Computed values

rMS-RPBEl run on tetragonal Ti6MoFe (I4/mmm) finished: density of states within about 0.2 eV of the Fermi level = 1.242 states/eV per atom
DFT (PBEsol) run on Mo4IrCoSi2 (P-4m2) finished: energy of formation = -0.11 eV per atom
DFT (PBEsol) run on Ca2V3O8 (C2/m), +1.5% biaxial strain in the (001) plane finished: calculated band gap = 0.00 eV
TM run on monoclinic MoTiSSe3 (Pm), fixed HfTiSSe3 cell finished: net moment = 0.29 μB per atom
HSE06+D3 run on triclinic C6H6N4O2 (P-1), 2 GPa finished: calculated smallest direct gap = 3.930 eV
DFT (r2SCAN) run on PtAgCu6 (P4/mmm) finished: energy of formation = -0.04 eV per atom
DFT (r2SCAN) run on orthorhombic AuPd3 (Cmmm) finished: density of states within about 0.2 eV of the Fermi level = 1.407 states/eV per atom, mean Fermi velocity = 2.767 10⁵ m/s, shear modulus (Hill average) = 37.56 GPa, Young's modulus (Hill average) = 105.2 GPa, Poisson's ratio (Hill average) = 0.401, longitudinal speed of sound in a polycrystal = 4.054 km/s
LDA (VWN) run on cubic VNbFe4 (F-43m) (remark: doubtful) finished: net moment = 0.66 μB per atom
HSEsol+SOC run on monoclinic SnCo2SeS2 (C2/m) finished: calculated band gap = 0.00 eV
DFT (LDA) run on rhombohedral NbS2 (R3m) finished: density of states within about 0.2 eV of the Fermi level = 0.690 states/eV per atom
r2SCAN+rVV10 run on tetragonal B2PAs (I-42d), under uniaxial strain of +1.6% in the [001] direction finished: hole mass (harmonic mean over directions) = 0.248 m_e, energy relative to the unstrained cell = 2.934 meV/atom, uniaxial stress, positive in tension = 4.794 GPa
DFT (LDA) run on phi-AgIn2 (I4/mcm), under uniaxial strain of +1.5% in the [001] direction finished: density of states within about 0.2 eV of the Fermi level = 0.373 states/eV per atom
DFT (PBEsol) run on orthorhombic Pb2Ga2O5 (Immm) (remark: doubtful) finished: hole mass (harmonic mean over directions) = 1.840 m_e
PET-OMat-S (machine-learned potential) run on monoclinic Cs2CdSbH (P21/m) finished: lowest optical phonon at the zone centre (negative if imaginary) = 26.44 cm⁻¹
hybrid DFT (HSE06) run on tetragonal Ti2Cu2WRu3 (P4mm), fixed Ta2Ti2WRu3 cell finished: density of states within about 0.2 eV of the Fermi level = 0.478 states/eV per atom
PBE0 run on monoclinic Cd3Hg3S2Te4 (Pm) finished: calculated smallest direct gap = 0.918 eV
DFT (r2SCAN) run on Y2SiCrO8 (I-4), at 2 GPa finished: onset of strong absorption (10 per μm) = 2.084 eV, reflectance at 589 nm = 21.21 %, refractive index at 589 nm = 2.601, extinction coefficient at 589 nm = 0.488, refractive index at 193 nm = 2.220, extinction coefficient at 193 nm = 0.526
hybrid DFT (HSE06) run on cubic Cs2CuSbCl6 finished: volume = 28.7 Å³ per atom
DFT (PBEsol) run on cubic Ca2AlSbO6 (Fm-3m) finished: lowest optical phonon at the zone centre (negative if imaginary) = -214.5 cm⁻¹, mean electronic relative permittivity = 3.884, long-wavelength refractive index (mean over directions) = 1.971, birefringence (extraordinary less ordinary index) = 0.000
DFT (r2SCAN) run on monoclinic Fe2CoPt8 (C2/m) (remark: doubtful: it includes the strain energy of another functional's geometry) finished: energy of formation = -0.24 eV per atom
DFT (r2SCAN) run on orthorhombic ordered CaAl1.5Ga2.5 (Amm2) finished: volume = 20.4 Å³ per atom
r2SCAN+D3(BJ) run on C8H4N2 (P21/c), at 1.5 GPa finished: volume = 10.0 Å³ per atom [measured: C8H4N2 (P21/c) at ambient pressure: volume = 11.77 Å³/atom (293 K, diffraction)]
B1WC run on AlIn5Sb6 (P31m) finished: calculated smallest direct gap = 0.637 eV
DFT (PBEsol) run on hexagonal ZrScP4 (P6/mmm) finished: density of states within about 0.2 eV of the Fermi level = 0.551 states/eV per atom, elastic constant C11 = 142.4 GPa, elastic constant C12 = 142.9 GPa, elastic constant C13 = 63.83 GPa, elastic constant C33 = 187.2 GPa, elastic constant C44 = 7.27 GPa
TASK run on trigonal LaYAl2O6 (P-3m1) finished: calculated smallest direct gap = 5.844 eV
DFT (LDA) run on trigonal Sr3HgSb2O9 (P-3m1) finished: density of states within about 0.4 eV of the Fermi level = 0.275 states/eV per atom
HSE06+D3(BJ) run on rhombohedral ordered ReS1.5Se0.5 (R3m) finished: calculated band gap = 0.00 eV
DFT (r2SCAN) run on trigonal Cd2SnS3 (P-3m1) finished: energy of formation = -0.60 eV per atom
DFT (r2SCAN) run on trigonal TaNb2SiC4 (P3m1), P3m1-type order, 20% pairs of dissimilar atoms finished: volume = 13.2 Å³ per atom
DFT (r2SCAN) run on rhombohedral Fe4CoSi2 (R-3m) finished: calculated band gap = 0.00 eV
hybrid DFT (HSE06) run on BaCaPb4 (Pnma), +3% biaxial strain in the (010) plane finished: volume = 35.3 Å³ per atom
DFT (PBEsol) run on SrCu2SiS4 (I-4) finished: calculated band gap = 1.39 eV [measured: SrCu2SiS4 (trigonal): band gap = 3.4 eV]